Formula  Symmetry  System  Method  Remark  Result  experimental value
Ti4Nb2CN  P-3m1, trigonal  -  r²SCAN  -  heat of formation -0.74 eV/atom  -
ZnS  -  freestanding sheet  PET-OMat-S (machine-learned potential)  -  average in-plane Young's modulus of the sheet 43.75 N/m  -
Al4PAsSb2  P3m1, trigonal  -  PET-MAD-S 1.6 (machine-learned potential)  -  elastic stiffness coefficient c44 28.71 GPa; Voigt-Reuss-Hill Poisson ratio ν_VRH 0.268; empirically predicted hardness HV 5.062 GPa; longitudinal acoustic velocity (polycrystalline average) 5.324 km/s; polycrystalline transverse sound velocity 3.000 km/s; Debye temperature (elastic) 337.6 K  -
Pt3Al  I4/mcm  -  PET-OMat-S (machine-learned potential)  -  volume 15.1 Å3/atom  -
TiCrC  P3m1, trigonal  -  PBE  -  bare c-axis plasma frequency ωp,c 2.141 eV; orientationally averaged ρλ figure of merit 13.56 10⁻¹⁶ Ω m²; in-plane ρλ product 11.80 10⁻¹⁶ Ω m²; c-axis resistivity–mean free path product 19.28 10⁻¹⁶ Ω m²  -
tetragonal ZnF2  -  -  PBEsol+D3(BJ)  -  effective mass of electrons 0.42 m_e  -
PbH2GeO4  I-42d  -  PBEsol  -  effective mass of electrons 2.07 m_e  -
Mg2ZrGeN4  Cm, monoclinic  -  PBEsol  -  mean Mg-site bond distance (CN = 3) 2.065 Å  -
LaYAl2O6  I-42m, tetragonal  +1.6% biaxial strain parallel to (001)  PBE  doubtful  directional harmonic mean hole mass ⟨1/mh*⟩⁻¹ 2.369 m_e  -
InGaSb2  P4/mmm  -  PBE  -  density of electronic states g(E) within roughly 0.2 eV on either side of the Fermi level 0.505 states/eV per atom; average band velocity magnitude at EF 9.283 10⁵ m/s  -
hexagonal BN  -  ε = +1.6% along [11-20], all other strain components zero  GFN1-xTB (tight binding)  without LO-TO splitting  highest Γ-point phonon frequency 1219 cm^-1  unstrained BN (hexagonal, AA' stacking, P63/mmc): highest zone-centre phonon 1366 cm⁻¹ (Raman spectroscopy)
GeF2  Pnma  +3% uniaxial strain along [010]  rev-vdW-DF2  -  lattice parameter a 8.285 Å; b lattice parameter 5.469 Å; c-axis lattice parameter 4.289 Å; D_calc 3.781 g/cm³; average nearest-neighbor distance 1.903 Å; shortest bond length from F to its first coordination sphere 1.853 Å  unstrained GeF2 (orthorhombic, P212121): density 3.64 g/cm³ (298 K)